Computed values

KIBr2 [P4/mmm, #123]; r2SCAN+rVV10; formation enthalpy -0.99 eV per atom
MgPtGe [Pnma]; r²SCAN; theoretical density 8.73 g/cm3; atomisation energy per atom 4.38 eV per atom; density of states at the Fermi energy 0.348 per eV per atom
Cs2Cu2TiTe4 [C222], temperature: 300; Boltzmann equation in PET-MAD, on a structure that the potential relaxed and DFT didn't; MLIP-BTE fraction of phonon thermal conductivity arising from intermode tunneling at 300 K 8 %; relative contribution of four-phonon processes to the scattering of heat-carrying modes at 300 K, from the Boltzmann transport equation with a machine-learned potential 16 %; phonon mean-free-path at a normalised accumulated thermal conductivity of 0.5 at 300 K (Peierls–Boltzmann equation, ML interatomic potential) 15.7 nm
LaCBr [C2/m, #12]; r²SCAN; formation enthalpy -1.32 eV per atom
Li2CuO2 [C2/m]; r²SCAN; maximum local magnetic moment 0.63 μ_B; saturation magnetisation μ_0M_s 0.00 T; energy advantage of parallel spin alignment over the best alternative arrangement -7 meV per magnetic atom [experiment: Li2CuO2 (Immm): saturation moment per atom 0.198 μB (single crystal, in a saturating field, 1.45 K, pulsed-field magnetization to 60 T); Li2CuO2 (orthorhombic Immm): ordered moment 0.963 μB (single crystal, for Cu, 2 K, single-crystal neutron diffraction)]
rubidium hafnium selenide Rb2HfSe3 [R-3, #148]; r2SCAN+rVV10; magnetic moment 0.00 μB/atom
magnesium gallium fluoride MgGaF5 [C2221, #20]; r2SCAN+rVV10; V/N 10.8 Å³/atom
ZrTi(CN2)N2 [P3m1, #156]; r2SCAN+rVV10; V/N 11.5 Å³/atom
cesium palladium arsenide Cs2PdAs2 [Cmcm, #63]; r²SCAN; electronic contribution to the dielectric constant 7.00
Ca3Sc2Si3O12 garnet; HSE06, on the structure from r2SCAN; optical dielectric constant ε_∞ calculated with HSE06 3.17
SeO2 [P212121, #19]; the Bethe-Salpeter equation (on r2SCAN's bands); BSE-calculated electron–hole binding energy of the lowest-lying spin-singlet exciton 1.210 eV; energy of the first bright exciton relative to the lowest singlet exciton 16 meV; energy of the first non-dark singlet exciton relative to the lowest singlet 16 meV; total oscillator strength f_tot of the first bright exciton 2.16 per nm³; f_osc (first bright exciton, optimal polarization) 6.5 per nm³; E(S_1) − E(T_1) 417.2 meV
RbFeSe2 [P42/mmc]; r2SCAN+rVV10; theoretical density 4.65 g/cm3; atomisation energy per atom 3.64 eV per atom